DFT results

formula	space group	case	method	remark	result	experimental value
Hf3ZrO8	P2/m	neutral Hf vacancy (site 2 of 2), 24-atom cell, from the pure elements	PBEsol	-	formation energy 17.7 eV	-
(100) ordered Ga0.5Al0.5P surface	P-4m2	13.6 Å slab	HSE06@PBE	-	electron affinity 4.2 eV	-
CoNiCu2Al6	P3m1	Cd-for-Cu substitution (next to 8 Al and 3 Co), substitution level 1/6	PBEsol	-	substitution energy 1.3 eV	-
Nb2SC MAX phase	-	-	PBEsol	-	density of states within about 0.4 eV of the Fermi level 0.438 states/eV per atom	-
(111) L12 NbCo3 surface	-	12.4 Å slab	SevenNet-l3i5 (machine-learned potential)	-	surface energy 1.7 J/m2	-
InGa3O6	R3	neutral In vacancy, 40-atom cell, from the pure elements	r2SCAN	-	formation energy 8.7 eV	-
NaAgPdH4	I-4m2	-	PBE	doubtful: the cell and its end members may not have kept one structure	energy of mixing from Na2PdH4 and Ag2PdH4 in the I4/mmm structure 14.84 meV/atom	-
(11-20) ZrSiC2 surface	R3m	8.2 Å slab	r2SCAN	-	surface energy 1.4 J/m2	-
(11-20) KYF4 surface	R-3m	6.0 Å slab	PBEsol	-	electron affinity 1.9 eV	-
Sn5SiGe6	P31m	neutral Sn vacancy (site 1 of 2), 36-atom cell, from the pure elements	PET-OMat-S (machine-learned potential)	-	formation energy 2.3 eV	-
CoRuAl2	Fm-3m	-	PBEsol	doubtful	density of states within about 0.4 eV of the Fermi level 0.496 states/eV per atom	-
(11-20) MnZnSe2 surface	P3m1	4.0 Å slab	PBEsol	-	ionization energy 5.2 eV	-
Ge2BiSb3Te8	P1	B substituting for Ge (site 2 of 2), 1 in 4	r2SCAN	doubtful: it includes the strain energy of another functional's geometry	substitution energy 1.4 eV	-
WN	P63mc	(10-10) surface, 7.5 Å film	PBE	-	work function 4.4 eV	WN (phase not stated): work function 5 eV
TaMo	R-3m	neutral Mo vacancy (next to 6 Mo and 2 Ta), 32-atom host supercell	PBEsol	-	density of states within about 0.4 eV of the Fermi level 0.827 states/eV per atom	-
(111) body-centered cubic Nb surface	-	8.5 Å slab	PBE	-	density of states within about 0.2 eV of the Fermi level 1.277 states/eV per atom	-
Fe2PBr	P4mm	sheet, 1 layer	PBE+rVV10L	-	density of states within about 0.2 eV of the Fermi level 0.619 states/eV per atom; spin polarisation near the Fermi level -1.68 %; largest spin moment on one atom 2.378 μB	-
Sr2PbO4-type Cd2SnO4	-	-	HSE06@PBE	-	calculated band gap 2.0 eV	-
MgSiO3	C2/m	-	revPBE	-	mean electron effective mass 0.44 m_e	-
α-GeTe	R3m	(11-20) surface, 22.9 Å film	PBE	-	ionization energy 4.6 eV	-
Li2Sr2CTe	Pmn21	(100) surface, 6.2 Å film	PBEsol	-	surface energy 0.3 J/m2	-
BiSbTe3	P2/m	free-standing 2D crystal, number of layers: 2	HSE06@PBE	-	calculated smallest direct gap 0.731 eV	-
RuNbO4	Cmmm	neutral O vacancy (next to 1 Nb and 2 Ru), 24-atom simulation cell, with respect to the elemental phases	PBEsol	-	formation energy 4.0 eV	-
O3-NaCrO2	-	-	PBEsol	not the ground state	largest spin moment on one atom 2.827 μB	-
B2 CoFe	-	-	PBE	-	largest spin moment on one atom 2.780 μB	ordered moment 2.9 μB (for Fe)
Sr3Ca4	Cm	-	MS2	-	density of states within about 0.4 eV of the Fermi level 0.976 states/eV per atom	-
CoPtAuCu	Pmm2	(110) surface, 4.4 Å film	PBE	doubtful: the cells may differ in a second way, such as a distortion that only some of them made, so their differences needn't come from the stated change	mean distance to the nearest neighbour 2.573 Å; shortest distance between two atoms 2.481 Å	-
vacancy-ordered double perovskite Rb2PtCl6	-	Ba-for-Rb substitution, substitution level 1/8	PBEsol	-	calculated widest gap near the Fermi level 1.651 eV; calculated gap between filled and empty levels 0.000 eV	-
BaAlBO3F2	P-62c	La-for-Ba substitution, 25% La substitution	r2SCAN	-	net spin moment of the cell 1 μB; largest spin moment on one atom 0.594 μB	-
MoS2	-	free-standing 2D crystal	LDA	-	electron affinity 4.3 eV	-
C	R-3m	free-standing 2D crystal, number of layers: 2	optB86b-vdW	doubtful	work function 4.4 eV	C (single-layer graphene, P63/mmc): work function 4.57 eV (monolayer)
(100) BaMg2Pb2 surface	P4/nmm	4.9 Å slab	PBEsol	-	mean distance to the nearest neighbour 3.047 Å; distance between the film's outermost nuclei 2.962 Å; shortest distance between two atoms 2.867 Å	-